Simulation summary

r2SCAN gives SmSF (P4/nmm) a calculated band gap of 0.0 eV. In experiments on it, the band gap is 2.53 eV (optical absorption edge).
r2SCAN gives Ta3Fe (Pm-3n) a Poisson's ratio (Hill average) of 0.316, a longitudinal speed of sound in a polycrystal of 4.805 km/s, a transverse speed of sound in a polycrystal of 2.490 km/s and an elastic Debye temperature of 328.5 K.
PBEsol gives trigonal NiCo4Pd (P3m1) (constrained to the PtCo4Pd lattice) a net magnetic moment of 1.3 μB per atom.
LDA predicts that tetragonal carbon dioxide (P42/mnm) (remark: doubtful) has a hole mass (harmonic mean over directions) of 2.801 m_e.
r2SCAN gives rhombohedral ordered Mg0.25Cd0.75S (R3m) a volume of 25 Å³ per atom.
r2SCAN predicts that trigonal ScCsSe2O8 (P-3m1) has an onset of strong absorption (10 per μm) of 5.267 eV, a reflectance at 589 nm of 6.921 %, a refractive index at 589 nm of 1.714, an extinction coefficient at 589 nm of 0.000, a refractive index at 193 nm of 1.669 and an extinction coefficient at 193 nm of 0.720.
PET-OMat-S (machine-learned potential) predicts that cubic MoRuCo4 (F-43m) has a volume of 12 Å³ per atom.
PBEsol gives monoclinic silver arsenate (C2/c) a calculated band gap of 0.0 eV. When Ag3AsO4 (P-43n) is measured, the band gap is 1.55 eV (powder, diffuse reflectance).
r2SCAN predicts that rhombohedral BaNiS2O8 (R-3) (constrained to the BaNiSe2O8 lattice) has a net magnetic moment of 0.2 μB per atom.
HSE03+SOC predicts that B4NP2As (P3m1) (at 7.5 GPa) has a calculated smallest direct gap of 0.418 eV.
mTASK predicts that tetragonal Al4BSb5 (I-4m2) has a hole mass (harmonic mean over directions) of 0.211 m_e.
HSE06 predicts that monoclinic ordered In0.5Al0.5O (Cm) has a formation energy of -2.1 eV per atom.